Relaxed structures from a DFT study of BAs (F-43m) with Ge on 1.56% of the As sites (5.7×10²⁰ cm⁻³); periodic array of neutral dopants, at the undoped r2SCAN lattice

They can include metastable forms, forms that only their symmetry keeps from distorting, and reference structures, such as a clean host or a free molecule. Many lattices were held, and may come from another functional.

A doped cell (63 As, 64 B and 1 Ge atoms), relaxed in r2SCAN on the undoped crystal's lattice:
128
Lattice="0 9.5689 9.5689 9.5689 0 9.5689 9.5689 9.5689 0" pbc="T T T"
B 4.785 4.784 0.001
B 9.568 9.569 0.005
As 1.192 1.206 1.201
As 3.586 3.588 1.196
As 5.981 5.983 1.196
As 8.363 8.377 1.201
B 4.783 2.392 2.393
B 2.393 4.786 2.397
B 7.177 4.786 2.393
B 4.783 7.176 2.397
B 9.568 7.182 2.393
B 11.956 9.569 2.393
As 3.584 1.196 3.588
As 1.192 3.584 3.579
As 5.98 3.589 3.588
As 3.588 5.981 3.587
As 8.373 5.985 3.588
As 5.985 8.377 3.579
As 10.76 8.377 3.598
Ge 8.373 10.765 3.588
B 4.783 0.001 4.784
B 7.176 2.393 4.785
B 4.783 4.785 4.786
B 9.568 4.786 4.784
B 2.393 7.176 4.786
B 7.177 7.182 4.784
B 4.79 9.569 4.784
B 9.571 9.567 4.787
B 11.956 11.961 4.784
B 9.568 14.348 4.784
As 5.98 1.196 5.981
As 3.586 3.587 5.979
As 8.373 3.589 5.981
As 1.195 5.979 5.979
As 5.982 5.983 5.979
As 10.765 5.983 5.98
As 3.59 8.374 5.979
As 8.382 8.377 5.976
As 13.155 8.373 5.98
As 5.985 10.775 5.976
As 10.76 10.755 5.976
As 8.363 13.153 5.976
B 7.177 0.001 7.178
B 4.783 2.393 7.178
B 9.568 2.392 7.178
B 2.392 4.784 7.176
B 7.175 4.785 7.178
B 11.96 4.784 7.176
B 0.001 7.176 7.178
B 4.785 7.177 7.176
B 9.564 7.176 7.178
B 14.354 7.178 7.176
B 2.393 9.568 7.178
B 7.177 9.569 7.171
B 11.962 9.574 7.178
B 4.783 11.956 7.178
B 9.568 11.961 7.171
B 7.182 14.354 7.178
As 8.373 1.196 8.377
As 5.982 3.587 8.375
As 10.765 3.588 8.375
As 3.588 5.981 8.373
As 8.374 5.981 8.373
As 13.157 5.981 8.373
As 1.195 8.374 8.375
As 5.982 8.374 8.371
As 10.765 8.373 8.37
As 15.55 8.373 8.375
As 3.588 10.766 8.373
As 8.373 10.765 8.369
As 13.157 10.764 8.373
As 5.981 13.157 8.37
As 10.763 13.156 8.371
As 8.372 15.549 8.373
B 4.785 4.784 9.569
B 9.564 4.786 9.568
B 2.392 7.177 9.569
B 7.175 7.176 9.568
B 11.96 7.178 9.57
B 4.783 9.568 9.568
B 9.568 9.57 9.568
B 14.352 9.574 9.568
B 2.393 11.956 9.568
B 7.177 11.96 9.568
B 11.962 11.962 9.568
B 16.746 11.961 9.574
B 9.57 14.354 9.568
B 7.182 16.744 9.568
As 8.382 3.584 10.769
As 5.982 5.979 10.766
As 10.765 5.978 10.765
As 3.586 8.374 10.766
As 8.373 8.372 10.764
As 13.16 8.373 10.765
As 5.98 10.765 10.764
As 10.766 10.765 10.764
As 15.554 10.755 10.769
As 8.373 13.158 10.764
As 13.159 13.156 10.766
As 10.763 15.551 10.766
B 9.571 2.394 11.959
B 4.783 7.176 11.96
B 9.568 7.176 11.962
B 7.176 9.568 11.961
B 11.962 9.57 11.962
B 16.743 9.567 11.959
B 9.569 11.962 11.961
B 14.359 11.961 11.962
B 16.746 14.348 11.962
B 11.962 14.354 11.96
As 8.373 5.976 13.157
As 5.98 8.372 13.157
As 10.766 8.372 13.157
As 8.373 10.765 13.157
As 13.161 10.765 13.157
As 10.766 13.158 13.157
As 15.554 13.153 13.167
As 13.157 15.549 13.158
B 14.352 14.354 14.348
B 11.962 16.744 14.348
B 7.177 7.176 14.353
B 9.569 9.568 14.354
B 11.962 11.96 14.353
B 16.743 11.963 14.355
As 13.16 13.157 15.549
As 15.55 15.547 15.549
As 8.373 8.372 15.55
As 10.766 10.765 15.55
